1. ordered AlSb0.5As0.5 in I-42d: strained cells' levels (r2SCAN, without spin-orbit coupling) DP constant for holes 2.0 eV
2. Y2InGa2 in P4/mbm: r2SCAN volumetric mass density 6.27 g/cm3, energy relative to competing phases -30 meV/atom, E_coh 4.02 eV per atom, DOS(EF) 0.57 per eV per atom
3. zinc blende InAs: r2SCAN+rVV10 r2SCAN-BTE κl ∥ a at room temperature 26.83 W/(m·K), BTE-calculated b-direction phonon thermal conductivity κph at room temperature in r2SCAN 26.83 W/(m·K), r2SCAN BTE lattice thermal conductivity along c at room temperature 26.83 W/(m·K), phonon mean free path at 50% cumulative lattice thermal conductivity at room temperature (BTE, r2SCAN) 429.7 nm, isotopically pure average lattice thermal conductivity at room temperature (r2SCAN, BTE) 26.89 W/(m·K), relative weight of four-phonon processes in the scattering of heat-conducting phonons at room temperature (r2SCAN Boltzmann transport) 24.0 % [measured: thermal conductivity 0.26 W/(cm K), or 26 W/(m K) (zincblende), thermal conductivity 0.27 W/(cm K) (cubic, 300 K)]
4. CuZr4S8 in P3m1: r2SCAN enthalpy of formation -1.64 eV per atom
5. 6H-FeBaO3 in P63/mmc: r2SCAN incompressibility 143 GPa [measured: FeBaO3 (Pm-3m): bulk modulus 120 GPa (powder X-ray diffraction in a diamond-anvil cell to 50 GPa)]
6. Cr3IrN in Pm-3m, (110) surface: r2SCAN WF 3.86 eV
7. θ-Al2O3, temperature: 300: HSE06 c-axis lattice thermal conductivity at room temperature from the Boltzmann transport equation with HSE06 33.74 W/(m·K) [measured: Al2O3 (sapphire, R-3c): thermal conductivity 0.4 W/(cm K) (single crystal, along c, 300 K)]
8. NaCa3RuO6 in R-3c, temperature: 300, mass of: Na, mass: 200.0: Boltzmann equation in r2SCAN, with Na's mass set to 200 (remark: without scattering by spins) b-axis lattice thermal conductivity at room temperature (BTE, r2SCAN) with the atomic mass of one element changed 2.82 W/(m·K), κL along c at room temperature (r2SCAN BTE, mass of one atomic species changed) 4.49 W/(m·K)
9. Pt2Zr4N (210) surface in Fd-3m: r2SCAN+rVV10 specific surface energy 2.47 J/m2
10. Ga2BiAs in I-42d: r2SCAN+rVV10 (remark: without scattering by electrons) r2SCAN-BTE κl ∥ a at room temperature 11.40 W/(m·K), BTE-calculated b-direction phonon thermal conductivity κph at room temperature in r2SCAN 11.40 W/(m·K), r2SCAN BTE lattice thermal conductivity along c at room temperature 10.40 W/(m·K), isotopically pure average lattice thermal conductivity at room temperature (r2SCAN, BTE) 11.12 W/(m·K), r2SCAN Boltzmann-transport lattice thermal conductivity κl along the best-conducting direction at room temperature 11.40 W/(m·K)
11. Co4Fe5Ge (201) surface in C2/m: r2SCAN specific surface energy 2.44 J/m2
12. VCs3F8 in P63mc: r2SCAN+U, for one domain at 0 K absolute value of the piezoelectric charge constant d33 along the c axis 16.0 pC/N
13. Ta4Li2O11 in R-3c: HSE06 enthalpy of formation -2.84 eV per atom
14. NbMg2N2 in P-3m1: r2SCAN+rVV10 enthalpy of formation -0.95 eV per atom
15. CuNbSi in P4/nmm: phonons alone in r2SCAN, at 300 K r2SCAN electron mean free path at room temperature, including any spin-orbit correction 24.5 nm, ρph(300 K) from r2SCAN with any SOC correction 19.69 micro-ohm cm
16. Cd2Li2O3 (201) surface in C2/m: r2SCAN specific surface energy 0.53 J/m2
17. HgCuTeI in Pmma: GLLB-SC calculated GLLB-SC direct–fundamental gap difference 0.00 eV
18. CsK2HoP2O8 in P-3m1: HSE06 (remark: 4f levels left out) calculated Eg^dir 6.95 eV
19. B31 NiSi: r2SCAN cell volume per atom 11.9 Å³ per atom [measured: volume 12.09 Å³/atom (diffraction)]
20. AuSr2Sb in Fm-3m: HSE06 with spin-orbit coupling, on the junction's k-mesh calculated SOC-included band gap of the junction's host crystal 0.70 eV
21. Ga4RuY2Si2 in I4/mmm: r2SCAN enthalpy of formation -0.56 eV per atom
22. Ba4Ta2O9 in P-62m, (11-20) surface: r2SCAN specific surface energy 0.73 J/m2
23. ZnBa2Si2O7 in C2/c: derived from AMSET without the carriers' screening of phonons (r2SCAN's bands fitted to HSE06's, with spin-orbit coupling), and from the phonons' Boltzmann equation (r2SCAN) peak n-type ZT at 900 K with the lattice thermal conductivity scaled from 300 K 0.118
24. SnMgK2Te4 in I-42m: r2SCAN+rVV10 incompressibility 21 GPa